First-principles data

Formula, Symmetry, Case, observed, Method, Remark, Result
rock salt zinc(II) selenide, -, +1% (001) biaxial strain, -, TPSS, -, "density of states within about 0.2 eV of the Fermi energy 0.320 states/eV per atom; mean Fermi velocity ⟨v_F⟩ 4.399 10⁵ m/s; strain-induced change in total energy -0.517 meV/atom; average in-plane normal stress (+ tensile, − compressive) 1.371 GPa"
Mg3Pt2ZnSi2, "P3m1, no. 156", -, -, DFT-PBEsol, -, density of states within about 0.2 eV of the Fermi energy 0.283 states/eV per atom; Voigt–Reuss–Hill shear modulus 58.95 GPa; modulus of elasticity (Hill average) 150.9 GPa; elastic stiffness coefficient c11 233.6 GPa; elastic stiffness coefficient c12 116.8 GPa; elastic stiffness coefficient c13 42.80 GPa
Ti4VPd3, "P4/mmm, no. 123", -, -, LDA (VWN), -, density of states within about 0.2 eV of the Fermi energy 1.196 states/eV per atom
TiSe (titanium monoselenide), "P-6m2, no. 187", -, -, vdW-DF, -, density of states within about 0.2 eV of the Fermi energy 0.227 states/eV per atom; mean Fermi velocity ⟨v_F⟩ 2.190 10⁵ m/s
La3Zn2Si, "P4/mmm, no. 123", -, -, SG4, -, density of states within about 0.2 eV of the Fermi energy 0.949 states/eV per atom
CrSe (chromium(II) selenide), "P6_3/mmc, no. 194", -, "ordered moment = 2.9 μB (powder, for Cr, in the basal plane, neutron diffraction)", optB86b-vdW, not the ground state, density of states within about 0.2 eV of the Fermi energy 0.722 states/eV per atom; mean Fermi velocity ⟨v_F⟩ 3.520 10⁵ m/s; spin polarisation near the Fermi level 44.66 %; largest single-site spin moment (m_max) 3.281 μB
ZrNbMoCu, "F-43m, no. 216", -, -, DFT (LDA), -, density of states within about 0.2 eV of the Fermi energy 0.839 states/eV per atom; mean Fermi velocity ⟨v_F⟩ 3.890 10⁵ m/s
V5Al, Cmmm, -, -, r²SCAN+D3(BJ)-ATM, -, density of states within about 0.2 eV of the Fermi energy 0.877 states/eV per atom
InGa2AsSb2, "P3m1, no. 156", -4.5% (10-10) biaxial strain, -, PBEsol+D3, -, density of states within about 0.2 eV of the Fermi energy 0.069 states/eV per atom
FePtAl2, "P4/mmm, no. 123", -, -, DFT (LDA), -, density of states within about 0.2 eV of the Fermi energy 0.237 states/eV per atom; mean Fermi velocity ⟨v_F⟩ 5.291 10⁵ m/s
Co2AlSi, "P4/mmm, no. 123", -, -, DFT-r2SCAN, -, density of states within about 0.2 eV of the Fermi energy 0.246 states/eV per atom; mean Fermi velocity ⟨v_F⟩ 6.806 10⁵ m/s; spin polarisation near the Fermi level 55.34 %; largest single-site spin moment (m_max) 0.734 μB
Y2Zn, "I4/mcm, no. 140", -, -, DFT-PBEsol, -, density of states within about 0.2 eV of the Fermi energy 1.745 states/eV per atom; elastic stiffness coefficient c11 53.47 GPa; elastic stiffness coefficient c12 60.34 GPa; elastic stiffness coefficient c13 43.81 GPa; elastic stiffness coefficient c33 78.58 GPa; elastic stiffness coefficient c44 2.65 GPa
SrCd2O3, Cmmm, -, -, WC, -, density of states within about 0.2 eV of the Fermi energy 0.147 states/eV per atom
MgAu2Sn, "P4/mmm, no. 123", -, -, HISS, -, density of states within about 0.2 eV of the Fermi energy 0.297 states/eV per atom
PbGe5, "Imm2, no. 44", -, -, DFT (LDA), -, density of states within about 0.2 eV of the Fermi energy 0.046 states/eV per atom; Voigt–Reuss–Hill shear modulus 42.40 GPa; modulus of elasticity (Hill average) 103.5 GPa; ν_VRH 0.221; aggregate compressional wave velocity V_P 4.251 km/s; polycrystalline shear wave velocity 2.545 km/s
Mg2NiSi, "P6_3/mmc, no. 194", -, -, DFT-PBEsol, -, density of states within about 0.2 eV of the Fermi energy 0.343 states/eV per atom; Voigt–Reuss–Hill shear modulus 58.62 GPa; modulus of elasticity (Hill average) 142.8 GPa; elastic stiffness coefficient c11 205.3 GPa; elastic stiffness coefficient c12 77.25 GPa; elastic stiffness coefficient c13 39.31 GPa